First-principles data

1. AlVO4 (Fd-3m): HSE06 calculated band gap 4.50 eV
2. Sr2CaO3 (P-3m1, No. 164): HSE06 calculated band gap 4.85 eV
3. MgS2 (Pnnm, No. 58): LDA calculated band gap 1.68 eV
4. PdFeOTe (P4/nmm), at 1.5 GPa: mBEEF (remark: doubtful: it relaxed to a cell whose proportions differ from the given one's by over 8%) calculated band gap 0.00 eV
5. BiSeCl (Pmmn): LDA calculated band gap 0.90 eV
6. TlO3Cl (R3m, No. 160): r²SCAN calculated band gap 4.86 eV
7. W2AgRh (Pmm2, No. 25), constrained to the W2IrRh lattice: GGA-PBEsol calculated band gap 0.00 eV
8. VCrPt4 (Pmmm, No. 47): HISS calculated band gap 0.00 eV
9. TaZrVN3 (P-6), on the lattice of TaNbVN3: HSE06 calculated band gap 0.00 eV
10. Ca4Ta2O9 (P63/m, No. 176): GGA-PBEsol calculated band gap 4.51 eV
11. L10 FePt (P4/mmm, No. 123), under 6 GPa: SCAN calculated band gap 0.00 eV
12. Mg2GeSiN4 (I-4, No. 82): DD-RSH-CAM calculated band gap 5.65 eV
13. cubic BAs (F-43m), +1.5% uniaxial strain along [001]: HISS calculated band gap 2.01 eV [measured: unstrained BAs (zincblende, F-43m): band gap = 1.82 eV]
14. SnTiO3 (P21/m, No. 11): HSE06 calculated band gap 3.16 eV [measured: SnTiO3 (R-3): band gap = 1.82 eV (powder, diffuse reflectance)]
15. CaHfIr (P4/nmm, No. 129): LDA calculated band gap 0.00 eV
16. PdSn2 (Fm-3m, No. 225): PBEsol+DMFT calculated band gap 0.00 eV [measured: PdSn2 (phase not stated): band gap = 0 eV (a metal, no gap)]
17. Ba2CdB2O6 (C2/m, No. 12): HSE06 calculated band gap 5.05 eV
18. 3C-SiC (F-43m, No. 216), +2.25% shear, axes [110] and [001]: AK13 calculated band gap 2.07 eV [measured: unstrained SiC (3C, F-43m): band gap = 2.2 eV (298 K)]
19. ZnCd2Te3 (Cmc21, No. 36): r²SCAN calculated band gap 1.37 eV
20. IrRh2 (Immm, No. 71): WC calculated band gap 0.00 eV
21. LiZnSbO4 (I-4, No. 82): r²SCAN calculated band gap 2.52 eV
22. Sb2Ga2PAs3 (Pmm2, No. 25): HSE06 calculated band gap 0.00 eV
23. BaScAgSe3 (Cmcm, No. 63): r²SCAN calculated band gap 1.22 eV
24. Cd3SeTe2 (C2/c, No. 15): HSE06 calculated band gap 0.00 eV